Computed values

Ta₂OsB₂ (P4/mnc, tetragonal) was studied in DFT-PBE, where its bulk modulus K equals 306 GPa.
EuGaGe (P-3m1, trigonal) was studied in DFT-r2SCAN, where its bulk modulus K equals 55 GPa.
Within DFT-r2SCAN, ZrNi₂Al₃ (P6/mmm, hexagonal) is found to have a bulk modulus K of 148 GPa.
Within DFT-r2SCAN, EuTiN₂ (Fd-3m, cubic) is found to have a bulk modulus K of 194 GPa.
MgTi2SnO6 (P-3) was studied in r2SCAN+rVV10, where its bulk modulus K equals 63 GPa.
Within r2SCAN+rVV10, lithium metathiogermanate (Cmc2₁, orthorhombic) is found to have a bulk modulus K of 39 GPa.
SrLuCuTe₃ (Cmcm, orthorhombic) was studied in r2SCAN+rVV10, where its bulk modulus K equals 45 GPa.
In the lab, ScF3 (Pm-3m) shows a bulk modulus of 61 GPa (290 K, neutron powder diffraction). ScF3 (Fd-3m) was studied in DFT-r2SCAN, where its bulk modulus K equals 50 GPa.
Within r2SCAN+rVV10, K₂Ti₅O₈N₂ (Cm, monoclinic) is found to have a bulk modulus K of 89 GPa.
Within r2SCAN+rVV10, Na2MgNi6O14 (C2) is found to have a bulk modulus K of 85 GPa.
Within r2SCAN+rVV10, KBa₄BiP₂ (C2/c, monoclinic) (spin polarization neglected) is found to have a bulk modulus K of 23 GPa.
Within r2SCAN+rVV10, NaU₂Br₆ (P-3, trigonal) is found to have a bulk modulus K of 37 GPa.